β-AgI in P63mc by GFN1-xTB (tight binding) → V/N 36.0 Å³/atom; vs lab value: volume = 34.03 Å³/atom (diffraction)